Calculated properties

Calculations on RbLuZnSe3 (Cmcm) with HSE yield a calculated band-gap energy of 3.09 eV.

With RPBE, we obtain for La3V2N6(001) (I4/mmm, No. 139) (remark: on (001), O next to La, H to N) a RPBE dissociative adsorption energy of H2O (adjacent fragments) of -0.75 eV.

Calculations on the (10-10) surface of CaCoOSe (P63mc) with r²SCAN+rVV10 yield a γ_surf of 0.77 J m-2.

With r²SCAN+rVV10, we obtain for AgAu4 (I4/m, No. 87) a net magnetization of 0.00 μB/atom.

Calculations on RbNi2S2 (I4/mmm, No. 139) with r²SCAN (remark: the magnetic order is undecided) yield a net magnetization of 0.58 μB/atom.

With G0W0 from r²SCAN (with r²SCAN's spin-orbit coupling added), we obtain for wurtzite-derived Zn3WN4 a calculated direct bandgap Eg,dir (G0W0 with SOC) of 4.05 eV and a calculated ΔEg (direct minus fundamental, SOC-corrected G0W0) of 0.25 eV.

With r²SCAN+rVV10, we obtain for yttrium hexaboride (Pm-3m, No. 221) a cell volume per atom of 9.7 Å³ per atom.

Calculations on a neutral La vacancy (V_La) in LaAu2In4 (Pnma, No. 62) with r²SCAN yield a change in net magnetic moment per vacancy of 0.00 μB.

With r²SCAN, we obtain for CeIrSi2 (Cmcm) a largest atomic magnetic moment of 0.67 μB, a saturation magnetization of 0.00 T, an absolute spin polarisation at the Fermi level of 0.00 % and a magnetic energy difference ΔE = E_other − EFM (lowest-energy other order) of -5 meV per magnetic atom.

With HSE, we obtain for ZrMoO5 (C2/c, No. 15) a calculated band-gap energy of 3.64 eV.

With r²SCAN, we obtain for Ni3PtSb8 (P2/m, No. 10) a calculated band-gap energy of 0.00 eV.

Calculations on YBi24Ga7O48 (Cm, No. 8) with r²SCANh yield a cell volume per atom of 15.6 Å³ per atom.

Calculations on Li on Zn's site in CdZnS2 (P-4m2) with derived from HSE06, and from the study of a defect (r²SCAN, against HSE06's band edges) yield a depth of the dopant acceptor level from the nearest band edge of 0.26 eV.

With r²SCAN, we obtain for Nb4Ni5Sn5(310) (I-4, No. 82) (non-spin-polarized) a γ_surf of 1.97 J m-2.

With TASK, we obtain for Li2BaTe2 (I4/mmm, No. 139) a calculated min. direct gap minus Eg (TASK mGGA) of 0.00 eV.

In experiments on Ca2V2O7 (P-1), the band gap is 2.67 eV (powder, UV-visible absorption edge). With HSE, we obtain for Ca2V2O7 (P-1) a calculated direct band gap of 4.58 eV.

With r²SCAN+rVV10, we obtain for SrInBi2(201) (P4/nmm, No. 129) a γ_surf of 0.44 J m-2.

Calculations on Ga2BiAs (P-4m2, No. 115) with r²SCAN+rVV10 yield a ΔEf of -0.15 eV atom⁻¹.

Calculations on a He interstitial defect (He_i) in Co8Ga (I4/mmm, No. 139) with r²SCAN yield a binding energy Eb of one inserted He atom of -4.70 eV, a relaxation volume of one He interstitial of 9.3 Å^3 and a He-induced change in net cell magnetic moment (one atom added) of 0.49 μB.

With r²SCAN+rVV10, we obtain for the (110) surface of Cd4TeSe3 (P-43m) a γ_surf of 0.43 J m-2.

Calculations on D022 VPt3 with r²SCAN yield a calculated band-gap energy of 0.00 eV.

With learned potential, on a structure that it relaxed and DFT didn't, we obtain for Ba2Ru3O10(001) (C2/m, No. 12) (slab: large) a MLIP adsorption energy of H (MLIP-relaxed structure, no DFT relaxation) of -1.73 eV, an adsorption energy of CH3 predicted by a machine-learned interatomic potential on its own optimized structure, with no DFT optimization of 0.35 eV and a MLIP adsorption energy of H relative to that of CH3 (MLIP-relaxed structure, no DFT relaxation) of -2.08 eV.

With r²SCAN, we obtain for the (10-1) surface of HgCd7In16Br32 (C2/m) an ionization potential of 5.58 eV.

With HSE, we obtain for Bi3AsTe3 (R3m, No. 160) a calculated direct band gap of 0.19 eV and a calculated band gap including spin-orbit coupling of 0.00 eV.

Calculations on MoBe(111) (Cmcm, No. 63) with r²SCAN yield a γ_surf of 3.30 J m-2.

With optB86b-vdW, we obtain for ordered Hg0.2Cd0.8S (R3m, No. 160) a ΔEf of -0.54 eV atom⁻¹.

With r²SCAN+rVV10, we obtain for KHo2CuSe4 (Cmcm, No. 63) a ΔEf of -1.76 eV atom⁻¹.

Calculations on a dilute As solute in W2C (Pbcn) with r²SCAN yield a dilute heat of solution of As of 3.75 eV, a heat of solution of arsenic at its solubility limit of 3.91 eV and a lattice volume change per dissolved arsenic atom of 3.8 Å^3.

Calculations on La3NiPt (P2_1/m, No. 11) with r²SCAN yield a B0 of 42 GPa.

With r²SCAN, we obtain for Rh2Cd2B (Cmcm, No. 63) a shear modulus G of 56 GPa and an E of 150 GPa.

Calculations on TlGe3SbTe5 (Cm) with r²SCAN+rVV10 yield a ΔEf of -0.10 eV atom⁻¹.

Calculations on TmSb15Br48(22-1) (Cm, No. 8) with r²SCAN+rVV10 yield a γ_surf of 0.18 J m-2.